Calculated properties

[a learned potential, Reuss's bound at 300 K, on a structure that the potential relaxed and DFT didn't] geikielite (MgTiO3) (space group R-3): Reuss bulk modulus at 300 K by a learned potential = 172.4 GPa [measured: bulk modulus = 161 GPa (single crystal, high-pressure single-crystal X-ray diffraction)]
[a learned potential, Reuss's bound at 300 K, on a structure that the potential relaxed and DFT didn't] Ag4HgGe2S7 (space group Cc): Reuss bulk modulus at 300 K by a learned potential = 51.3 GPa